Simulation summary

YBiV2O8 (space group I-4m2) was studied in PET-OMAD-S (machine-learned potential), where its volume equals 13.7 Å³ per atom. Measurements on BaTiO3 (R3m) find a volume of 12.85 Å³/atom (diffraction). BaTiO3 (space group R-3) was studied in PBEsol, where its volume equals 14.1 Å³ per atom. Experimentally, NaNO2 (Imm2) has a volume of 13.83 Å³/atom (diffraction). Within SevenNet-0 (machine-learned potential), NaNO2 (space group Imm2) is found to have a volume of 13.8 Å³ per atom. WHfVO6 (space group P2) was studied in PBEsol, where its volume equals 21.5 Å³ per atom. CaC2N2Se2 (space group C2/c) was studied in PET-OMat-S (machine-learned potential), where its volume equals 19.6 Å³ per atom. Within HSEsol+SOC, CuAlSeTe (space group I2_12_12_1) is found to have a volume of 24.0 Å³ per atom. Within r2SCAN+D3(BJ), SnPtS4 (space group P3m1) (2 + 2 superlattice) is found to have a volume of 21.0 Å³ per atom. Ti4LiCu (space group Cmmm) was studied in MACE-MPA-0 (machine-learned potential), where its volume equals 15.7 Å³ per atom. Na2BaSrAs2 (space group P-4m2) was studied in r2SCAN, where its volume equals 33.0 Å³ per atom. Within MS2, KLiNb2O6 (space group R3) is found to have a volume of 12.7 Å³ per atom. Within GAM, Hg3SSe2 (space group P3m1) is found to have a volume of 31.3 Å³ per atom. Y6Sb3TeSe2 (space group C2/m) was studied in OFR2, where its volume equals 27.0 Å³ per atom. Ca2WSeO8 (space group I-4) was studied in PET-OMAD-S (machine-learned potential), where its volume equals 12.5 Å³ per atom. Cu2In (space group P4/nmm) was studied in r2SCAN, where its volume equals 15.5 Å³ per atom. CdHOBr (space group P6_3mc) ((0001) in-plane biaxial strain of +3%) was studied in r2SCAN, where its volume equals 16.7 Å³ per atom. YFe2Zn (space group R3m) was studied in PET-OMat-S (machine-learned potential), where its volume equals 17.3 Å³ per atom. Within mBEEF, SrPb3S4 (space group R-3m) (uniaxial [1-100] strain of +1%) is found to have a volume of 27.3 Å³ per atom. Li3AgCl4 (space group R3m) was studied in TM, where its volume equals 21.0 Å³ per atom. Ba2ZrSnO6 (space group Fm-3m) (at 6 GPa) was studied in HSE06, where its volume equals 13.9 Å³ per atom. Within r2SCAN, SnPb3Se2Te2 (space group Fmm2) is found to have a volume of 32.5 Å³ per atom. Within PET-OMat-S+D3(BJ) (machine-learned potential), Hf2Sn2Se3S5 (space group Cm) is found to have a volume of 23.5 Å³ per atom. CaSn2S3 (space group I4/mmm) was studied in HSE06, where its volume equals 24.2 Å³ per atom. MgCdS2 (space group I-42d) was studied in r2SCANh, where its volume equals 23.9 Å³ per atom. Experimentally, unstrained Cu2ZnSnS4 (I-4) has a volume of 20.02 Å³/atom (293 K, diffraction). Within r2SCAN, Cu2ZnSnS4 (space group I-4) ((001) in-plane biaxial strain of +2.4%) is found to have a volume of 20.2 Å³ per atom. Within r2SCAN+rVV10, WSSe (space group R3m) (+1.5% biaxial strain in the (0001) plane) is found to have a volume of 19.7 Å³ per atom. CdI2-type NiO2 was studied in r2SCAN+D3(BJ), where its volume equals 9.8 Å³ per atom. LiAu (space group P4/nmm) (m/n superlattice, m = 2, n = 2) was studied in r2SCAN, where its volume equals 16.0 Å³ per atom. Y2SiS (space group P4/mmm) was studied in TM, where its volume equals 22.6 Å³ per atom. Within HSEsol, Sc4Au6CuPd (space group I4mm) is found to have a volume of 17.3 Å³ per atom. Within MACE-MPA-0 (machine-learned potential), In3Sn2PbSb3 (space group R3) is found to have a volume of 30.8 Å³ per atom. Ta3Mo2 (space group I4/mmm) was studied in PBEsol, where its volume equals 16.6 Å³ per atom. Be2SSe (space group P-4m2) was studied in r2SCAN, where its volume equals 15.8 Å³ per atom.